1. Pt3Pd3Ag3In2Si in Cmm2: GGA-PBEsol volume 15.9 Å³ per atom
2. intermetallic HfZrCu in P4/mmm: DFT-LDA volume 17.8 Å³ per atom
3. theta-Al2O3 in C2/m, +2.4% uniaxial strain along [100]: PET-OMAD-S (machine-learned potential) volume 9.5 Å³ per atom; vs observed: unstrained Al2O3 (C2/m): volume = 9.37 Å³/atom (diffraction)
4. intermetallic ZnZr in P-3m1: AM05 volume 18.9 Å³ per atom; vs observed: ZnZr (Pm-3m): volume = 18.56 Å³/atom (diffraction)
5. GaAl5Sb3As3 in P3m1: r²SCAN+SOC volume 26.1 Å³ per atom
6. Bi4Te3O4 in Amm2: SevenNet-l3i5 (machine-learned potential) volume 22.2 Å³ per atom
7. CrP4 in Immm: SCAN+rVV10 (remark: doubtful) volume 18.8 Å³ per atom
8. Al2S3 in Cc: PET-OMat-S+D3(BJ) (machine-learned potential) volume 20.9 Å³ per atom
9. In3AlP2N2 in Pmm2: GGA-PBEsol volume 18.5 Å³ per atom
10. ordered Zr0.25Ti0.75S2 in R-3m: DFT-LDA volume 18.8 Å³ per atom
11. ordered Hg0.8Zn0.2S in I-4m2: Stillinger-Weber (force field) volume 24.0 Å³ per atom
12. Sr6ZrO8 (strontium zirconium oxide) in Fm-3m, pressure: 6 GPa: HSE volume 16.5 Å³ per atom
13. ScV2N in Cmmm: GGA-PBEsol volume 12.8 Å³ per atom
14. ordered In0.5Ga0.5S in I4/mcm: HSE volume 23.2 Å³ per atom
15. marcasite FeS2 in Pnnm, at 8 GPa: DFT-LDA volume 12.2 Å³ per atom; vs observed: FeS2 (Pnnm) at ambient pressure: volume = 13.61 Å³/atom (diffraction)
16. intermetallic RuPt in Pmma: r²SCAN volume 14.4 Å³ per atom